Computed values

formula  symmetry  case  method  remark  electron work function [eV]  experiment
Al1 N6 Sc5(100)  C2/m, #12  thickness t = 4.7 Å  PBE  -  3.2  -
Fe1 Ti1  -  (110) thin film, t ≈ 12 Å, outermost Fe atoms replaced with Cr  PBEsol  -  4.9  -
ordered Mo0.75W0.25Te2  -  atomically thin sheet  revPBE  -  4.5  -
ω-Zr(0001)  P6/mmm, #191  thickness t = 8.3 Å  PBEsol  -  3.5  Zr (P63/mmc): work function 4 eV (polycrystal, preferred literature value)
RuCuAl4  R-3m  (11-20) surface, 6.2 Å film  PBEsol  -  4.4  -
Cu1 O2 Sn1  P4mm, #99  atomically thin sheet, 3 monolayers  PBE+D3(BJ)  doubtful  5.1  -
Ga3 Zr1(100)  I4/mmm, #139  thickness t = 5.9 Å  LDA  -  4.0  -
I2 La2 P1  P-3m1, #164  atomically thin sheet, 3 monolayers  optB88-vdW  -  4.5  -
Ta4Se5S3  -  sheet  HSEsol  doubtful: this k-mesh is coarse for a metal  5.8  -
tetragonal WSi2(101)  -  thickness t = 11.9 Å  PBEsol  -  5.1  WSi2 (I4/mmm): work function 4.7 eV (300 K)
C2 Ge1 Mo1(11-20)  P3m1, #156  thickness t = 8.0 Å  PBEsol  -  4.6  -
IrPtAu2  P-6m2  (11-20) surface, 6.9 Å film  r²SCAN  -  5.0  -
Rh(111)  -  thickness t = 10.9 Å  LDA  -  5.6  work function 5.4 eV (fcc, (111) face)
ordered TiPtGe0.5Si0.5(11-20)  R3m, #160  thickness t = 4.2 Å  PBEsol  -  4.2  -
Mo1 Re1 S4  Pm, #6  atomically thin sheet, 1L  LDA  -  4.7  -
C3 Mo1 Nb1 W1(010)  Amm2, #38  thickness t = 8.9 Å  PBE  -  4.2  -